PBEsol run on cubic AlSb, uniaxially strained by +2.25% along [111] finished: Poisson's ratio (Hill average) = 0.259, longitudinal speed of sound in a polycrystal = 4.620 km/s, transverse speed of sound in a polycrystal = 2.635 km/s, elastic Debye temperature = 282.1 K [lab value: unstrained AlSb (F-43m): Poisson's ratio 0.268 (isotropic average of measured elastic constants), longitudinal speed of sound 4.85 km/s (298 K), transverse speed of sound 2.84 km/s, Debye temperature 292 K]